r²SCAN+rVV10 predicts that TaTe4 in P4/mcc (remark: has imaginary modes; without LO-TO splitting) has a highest-frequency Γ mode without LO–TO splitting of 179 cm^-1.

r²SCAN predicts that MoMgSr2N4 in Pmmn (remark: has imaginary modes; without LO-TO splitting) has a highest-frequency Γ mode without LO–TO splitting of 925 cm^-1.

r²SCAN gives NaSi3BO8 in P-1 (remark: without LO-TO splitting) a highest-frequency Γ mode without LO–TO splitting of 1176 cm^-1.

r²SCAN+rVV10 gives YCl3 in C2/m (remark: without LO-TO splitting) a highest-frequency Γ mode without LO–TO splitting of 273 cm^-1.

r²SCAN+U predicts that pyrochlore Mn2Er2O7 (remark: without LO-TO splitting) has a highest-frequency Γ mode without LO–TO splitting of 718 cm^-1. Experimentally, it has a highest zone-centre phonon of 596 cm⁻¹ (powder, Raman).

r²SCAN predicts that Hg3AsS4Cl in P63mc (remark: without LO-TO splitting) has a highest-frequency Γ mode without LO–TO splitting of 384 cm^-1.

r²SCAN predicts that Al11ZnLaO19 in P63mc (remark: without LO-TO splitting) has a highest-frequency Γ mode without LO–TO splitting of 882 cm^-1.

r²SCAN predicts that TmSeO3F in P21/c (remark: without LO-TO splitting) has a highest-frequency Γ mode without LO–TO splitting of 842 cm^-1.

r²SCAN predicts that cubic La2O3 (remark: without LO-TO splitting) has a highest-frequency Γ mode without LO–TO splitting of 512 cm^-1. Experiment gives La2O3 (P-3m1) a highest zone-centre phonon of 408 cm⁻¹ (single crystal, Raman spectroscopy).

PBEsol+U gives Cu2La2O5 in Pbam (remark: without LO-TO splitting) a highest-frequency Γ mode without LO–TO splitting of 602 cm^-1.

r²SCAN gives W2AgYO8 in P2/c (remark: without LO-TO splitting) a highest-frequency Γ mode without LO–TO splitting of 900 cm^-1.

r²SCAN+rVV10 gives Ba2Te3O8 in C2/c (remark: without LO-TO splitting) a highest-frequency Γ mode without LO–TO splitting of 775 cm^-1.

r²SCAN gives Cr4AlB6 in Cmmm (remark: without LO-TO splitting) a highest-frequency Γ mode without LO–TO splitting of 954 cm^-1.

r²SCAN+U+rVV10 predicts that MFM-300(V(IV)) (C16H6O10V2) (remark: has imaginary modes; without LO-TO splitting) has a highest-frequency Γ mode without LO–TO splitting of 3209 cm^-1.

r²SCAN predicts that SnPd2Mg in Fm-3m (remark: without LO-TO splitting) has a highest-frequency Γ mode without LO–TO splitting of 242 cm^-1.

r²SCAN+U gives RuCrCa2O6 in P21/c (remark: without LO-TO splitting) a highest-frequency Γ mode without LO–TO splitting of 743 cm^-1.

r²SCAN+U gives MnAg2F5 in C2/c (remark: without LO-TO splitting) a highest-frequency Γ mode without LO–TO splitting of 566 cm^-1.

r²SCAN+rVV10 predicts that WSe2 in P-6m2 (remark: without LO-TO splitting) has a highest-frequency Γ mode without LO–TO splitting of 310 cm^-1. In experiments on WSe2 (P63/mmc), the highest zone-centre phonon is 310 cm⁻¹ (resonant Raman scattering).

r²SCAN+rVV10 gives SnKAsS5 in Pbam (remark: without LO-TO splitting) a highest-frequency Γ mode without LO–TO splitting of 514 cm^-1.

r²SCAN gives Er3SmS6 in P21/m (remark: without LO-TO splitting) a highest-frequency Γ mode without LO–TO splitting of 351 cm^-1.

r²SCAN predicts that Sc2La2SrO7 in I4/mmm (remark: has imaginary modes; without LO-TO splitting) has a highest-frequency Γ mode without LO–TO splitting of 705 cm^-1.

r²SCAN predicts that Y3SbO7 in Cmcm (remark: without LO-TO splitting) has a highest-frequency Γ mode without LO–TO splitting of 798 cm^-1.

r²SCAN predicts that RbBaPO4 in Pnma (remark: without LO-TO splitting) has a highest-frequency Γ mode without LO–TO splitting of 1064 cm^-1.

r²SCAN gives AuLiF6 in R-3 (remark: without LO-TO splitting) a highest-frequency Γ mode without LO–TO splitting of 627 cm^-1.

r²SCAN gives GaLuO3 in P63cm (remark: without LO-TO splitting) a highest-frequency Γ mode without LO–TO splitting of 720 cm^-1.

r²SCAN gives Ga2CaP2 in P63/mmc (remark: without LO-TO splitting) a highest-frequency Γ mode without LO–TO splitting of 333 cm^-1.

r²SCAN gives NbBiO4 in C2 (remark: has imaginary modes; without LO-TO splitting) a highest-frequency Γ mode without LO–TO splitting of 732 cm^-1. Measurements on NbBiO4 (Pnna) find a highest zone-centre phonon of 894 cm⁻¹ (powder, Raman scattering at room temperature).

r²SCAN+rVV10 predicts that PtN2S2 in C2/m (remark: without LO-TO splitting) has a highest-frequency Γ mode without LO–TO splitting of 2400 cm^-1.

r²SCAN predicts that VCu2O5 in Pnnm (remark: has imaginary modes; without LO-TO splitting) has a highest-frequency Γ mode without LO–TO splitting of 905 cm^-1.

PBEsol+U predicts that cubic perovskite PaBaO3 (remark: has imaginary modes; without LO-TO splitting) has a highest-frequency Γ mode without LO–TO splitting of 485 cm^-1.

r²SCAN predicts that Ag2SbBS4 in Pmn21 (remark: without LO-TO splitting) has a highest-frequency Γ mode without LO–TO splitting of 648 cm^-1.

r²SCAN+rVV10 predicts that Ge2Sb2Se5 in P-3m1 (remark: without LO-TO splitting) has a highest-frequency Γ mode without LO–TO splitting of 227 cm^-1.